## Hf2Pd (space group I4/mmm)
Ziman's formula (on r2SCAN's electron-phonon coupling, with PBEsol's spin-orbit correction) results
d ln ρe-ph/dT at T = 300 K (r2SCAN, SOC-corrected where applicable): 0.346 % per K

## HfTiSb (space group Pnma)
r2SCAN results
compression modulus: 125 GPa

## ZnNi9O10 (space group P-1)
r2SCAN+U results
formation enthalpy: -1.27 eV atom⁻¹

## LaCuSb2 (space group P4/nmm)
Ziman's formula (on r2SCAN's electron-phonon coupling, with PBEsol's spin-orbit correction) results
d ln ρe-ph/dT at T = 300 K (r2SCAN, SOC-corrected where applicable): 0.343 % per K

## LuGaO3 (space group P63cm)
HSE06 results
remark: without LO-TO splitting
maximum zone-center phonon frequency (no LO-TO splitting): 727 cm-1

## BiAl(BO3)2 (space group R-3)
r2SCAN results
high-frequency dielectric constant ε∞ (r2SCAN): 3.91

## ordered Mg0.25Cd0.75S (space group P-43m)
Boltzmann equation in r2SCAN results
off-diagonal fraction κOD/κL at 300 K (BTE, r2SCAN): 1.54 %
anisotropy factor κ_lat(max)/κ_lat(min) at T = 300 K from the BTE with the r2SCAN meta-GGA: 1.00
r2SCAN BTE phonon thermal conductivity κph in the direction of poorest heat conduction at 300 K: 8.85 W/m·K
average phonon linewidth-to-frequency ratio at 300 K from the Boltzmann transport equation with r2SCAN: 1.46 %
average κL (r2SCAN, 300 K): 8.85 W/m·K

## ScIn2Se4 (space group R-3m)
r2SCAN with the coupling to phonons results
Sommerfeld constant from r2SCAN with any spin-orbit coupling correction included: 21.15 mJ/(mol K²)

## La2InTe (010) surface (space group Cmcm)
r2SCAN results
work function φ: 3.24 eV

## YScN2 (space group R-3m)
r2SCANh results
static dielectric constant κ: 56.1

## CuGe2As3 (space group Cc)
r2SCAN results
lowest mode Grüneisen parameter among Γ-point phonons above 50 cm⁻¹: -1.12
mode Grüneisen parameter of the highest-frequency zone-center phonon: 1.32
frequency shift per unit pressure of the highest Gamma-point phonon: 5.06 cm⁻¹ per GPa
highest Γ-point phonon frequency without LO–TO splitting: 277 cm-1
pressure slope dν/dP of the highest-wavenumber Raman band: 5.06 cm⁻¹ per GPa
hydrostatic bulk modulus: 72 GPa

## YZr2N3 (space group P-3m1), spin-orbit: if heavy
anisotropic Eliashberg theory in r2SCAN results
anisotropic Migdal–Eliashberg critical temperature Tc (r²SCAN, SOC-corrected where applicable): 6.5 K

## Cu2ZnSiSe3S (101) surface (space group P1)
r2SCAN+rVV10 results
surface formation energy: 0.57 J m⁻²

## CaO
r2SCAN results
volume per atom: 13.8 Å^3/atom
lab value: volume = 13.91 Å³/atom (diffraction)

## Al6C3N2 (0001) surface (space group R-3m)
r2SCAN+rVV10 results
IP: 4.83 eV

## monazite TbPO4 (011) surface
r2SCAN results
surface formation energy: 0.65 J m⁻²

## Tl2SeBr4 (213) surface (space group I4/mmm)
r2SCAN results
surface formation energy: 0.10 J m⁻²

## MnNb3S6 (space group P6322)
r2SCAN results
difference in reflectivity between polarization directions at a wavelength of 633 nm: 12 points
imaginary part of the interband dielectric function averaged over 800–2500 nm: 1.6
mean absorption cross section per unit volume of a small sphere in water at wavelengths from 700 to 1350 nm: 1.36 μm² per μm³
mean absorption cross section per unit volume of a small sphere in water at wavelengths from 400 to 700 nm: 8.2 μm² per μm³

## Al2TeSe4 (space group I4/m)
r2SCAN+rVV10 results
phononic thermal conductivity κph parallel to the crystallographic a axis at 300 K from the BTE at the r2SCAN level: 4.13 W/m·K
phonon thermal conductivity along b at 300 K from r²SCAN Boltzmann transport calculations: 4.13 W/m·K
phonon thermal conductivity along the c axis at 300 K from r2SCAN Boltzmann transport calculations: 6.45 W/m·K
Λ at κ_cum/κL = 0.5 (r2SCAN phonon BTE, 300 K): 52.1 nm
κL (avg., isotopically pure, 300 K, r2SCAN-BTE): 5.03 W/m·K
four-phonon contribution to the total scattering rate of heat-carrying phonons at 300 K (BTE, r2SCAN): 7.0 %

## BaAl4 (space group I4/mmm)
G0W0@r2SCAN results
hot-electron lifetime at 2 eV (G0W0): 10.7 fs
G0W0 electron inelastic scattering length at 2 eV: 8.4 nm
G0W0 electron inelastic scattering length at 5 eV: 1.7 nm
τh at 2 eV (G₀W₀): 8.9 fs
inelastic mean free path (IMFP) of 2 eV holes from G₀W₀: 4.7 nm

## Ba3Pt4In4 (space group Immm)
r2SCAN results
compression modulus: 71 GPa

## EuGe2-type CaSi2
vdW-DF-cx results
formation enthalpy: -0.42 eV atom⁻¹
lab value: CaSi2 (R-3m): formation enthalpy = -151.04 kJ/mol

## AgMg2GaTe4 (space group I-42m)
a learned potential, Reuss's bound at 300 K, on a structure that the potential relaxed and DFT didn't results
MLIP-predicted bulk modulus (Reuss average) at 300 K: 43.2 GPa

## Cu2ZnSnTe2Se2 (010) surface (space group P1)
r2SCAN results
surface formation energy: 0.40 J m⁻²